Simulation summary

| Formula | Space group | Case | lab value | Functional | Remark | Result |
|---|---|---|---|---|---|---|
| C$_{18}$H$_{8}$N$_{4}$O$_{2}$ | C2/m | - | volume 10.04 Å³/atom (296 K, diffraction) | rVV10 | - | cell volume per atom 9.6 Å³/atom |
| Ni3In2Te2 | C2/m | +1.5% biaxial strain in the (100) plane, other dimensions held | - | TM | - | electronic density of states near the Fermi level (within about 0.2 eV) 0.503 states/eV per atom |
| La$_{4}$CaSrO$_{8}$ | Amm2 | - | - | MS-PBEl | doubtful: it includes the strain energy of another functional's geometry | formation energy per atom -3.14 eV per atom |
| Re2Pt2Se5Te3 | P3m1 | - | - | r2SCAN+rVV10 | - | electronic density of states near the Fermi level (within about 0.4 eV) 0.378 states/eV per atom; DOS spin polarization near E$_{F}$ -3.34 % |